Computed values

* B5NP4 (space group R3m): DFT-PBE (remark: doubtful) CBM effective mass 0.35 m0
* Li4CuF5 (space group I4/mmm): SevenNet-l3i5 (machine-learned potential) cell volume per atom 9.6 Å3/atom
* GeCrO3 (space group P-1): PBE+U max. atomic spin moment ms 3.710 μB
* Ni2CuAl3 (space group Pm), +1.5% biaxial strain parallel to (100): DFT-PBEsol a-axis lattice constant 4.338 Å, lattice parameter b 2.831 Å, c 6.248 Å, D_calc 5.684 g/cm^3, mean NN distance 2.456 Å, d_min(Cu–first shell) 2.504 Å
* Hf2ZrSiO8 (space group Cmmm): MACE-MPA-0 (machine-learned potential) cell volume per atom 11.6 Å3/atom
* RuNbO4 (space group Cmmm), under an applied pressure of 15 GPa: DFT-PBE total magnetic moment per atom 0.01 μB per atom
* In2Ga2SSe3 (space group P3m1), -0.5% biaxial strain in the (0001) plane: PBE+D3(BJ) cell volume per atom 25.8 Å3/atom
* WMoS4, 2D sheet: HSE06@PBE computed minimum direct energy gap 2.281 eV
* Nb3InN4 (space group Pm-3m): MACE-MPA-0 (machine-learned potential) formation energy from the elements -0.46 eV/atom
* PtS2, 2D sheet, fixed PtSe2 cell: PW91 valence band maximum below the vacuum level 6.28 eV
* FeB-type TiSi, +0.8% [010] uniaxial strain: DFT (r2SCAN) computed bandgap energy 0.00 eV [expt.: unstrained TiSi (Pnma): band gap = 0 eV (metallic, no gap)]
* HfTa2N3 (space group P-3m1): WC DOS within ~0.2 eV of EF 0.367 states/eV per atom
* wurtzite AlAs (space group P63mc): DFT (r2SCAN) bulk modulus B 77 GPa [expt.: AlAs (zincblende, F-43m): bulk modulus = 77 GPa]
* Ga2BAs3 (space group P3m1), +2% biaxial strain in the (0001) plane: DFT-PBE total energy per atom referenced to zero strain 7.762 meV per atom, avg. in-plane stress (+ = tension) 2.981 GPa
* RbMg2AsSe (space group I-4m2), -1.5% biaxial strain parallel to (001): GW (G₀W₀@PBE) computed minimum direct energy gap 1.709 eV
* TiSiC2 (space group P3m1), under an applied pressure of 9 GPa: DFT-PBEsol computed minimum direct energy gap 1.282 eV
* T2-V5B2Si, -1% biaxial strain parallel to (001): DFT (r2SCAN) DOS within ~0.4 eV of EF 0.419 states/eV per atom, total energy per atom referenced to zero strain 3.908 meV per atom, avg. in-plane stress (+ = tension) -5.677 GPa
* SrNb3S6 (space group R3m): DFT (r2SCAN) DOS within ~0.2 eV of EF 0.700 states/eV per atom
* RuCoGa2 (space group Fm-3m): DFT (LDA) average band velocity magnitude at EF 5.313 10⁵ m/s, isotropic shear modulus μ (Hill approximation) 95.84 GPa, Young's modulus (Voigt–Reuss–Hill average) 250.9 GPa, C11 327.9 GPa, C12 164.5 GPa, C44 106.6 GPa
* InAlN2 (space group P3m1), under an applied pressure of 6 GPa: GLLB-SC computed bandgap energy 2.04 eV [expt.: Al0.5In0.5N (alloy, wurtzite, P63mc): optical gap = 2.56 eV (film, sputtered on sapphire, degenerate n-type 10^20-10^21 cm-3, Burstein-Moss shifted)]
* CoAsP (space group P21), -2.4% biaxial strain parallel to (001): DFT-PBE cell volume per atom 14.0 Å3/atom
* YSc2BN4 (space group I4/mmm): PET-OMAD-S (machine-learned potential) frequency of the lowest Γ-point optical mode (negative values denote imaginary frequencies) -502.6 cm-1
* ScCu2AlO4 (space group P-3m1), on the lattice of ScCu2GaO4: hybrid DFT (HSE06) computed bandgap energy 3.11 eV
* Hf4CN3 (space group R-3m), uniaxially strained by +3% along [0001], zero transverse strain: PET-OMat-S (machine-learned potential) total energy per atom referenced to zero strain 13.35 meV per atom, σ_uniaxial (tensile > 0) 11.75 GPa
* YAlGa2N4 (space group I-4): PET-OMat-S+D3(BJ) (machine-learned potential) cell volume per atom 12.6 Å3/atom
* simple cubic Ge: PET-OMat-S (machine-learned potential) cell volume per atom 19.7 Å3/atom [expt.: Ge (Fd-3m): volume = 22.63 Å³/atom (diffraction)]
* Sn2Si3C4Ge (space group R3m): MACE-MPA-0 (machine-learned potential) cell volume per atom 14.8 Å3/atom
* SnGe (space group P63/mmc): DFT (r2SCAN) DOS within ~0.2 eV of EF 0.468 states/eV per atom
* B2 CoAl (space group Pm-3m), on the lattice of CoGa: DFT (r2SCAN) total magnetic moment per atom 0.06 μB per atom
* Hf2N2O (space group C2/c), -2% biaxial strain parallel to (001): DFT-PBEsol (remark: doubtful) hole effective mass mh* harmonically averaged over directions 0.669 m0
* SrCdAsBr (space group Pmm2): DFT (r2SCAN) formation energy from the elements -1.12 eV/atom
* Li2Mn3GaO8 (space group R-3m), under an applied pressure of 16 GPa: LAK DOS within ~0.4 eV of EF 0.176 states/eV per atom, spin polarization ratio near the Fermi energy -90.81 %, max. atomic spin moment ms 2.565 μB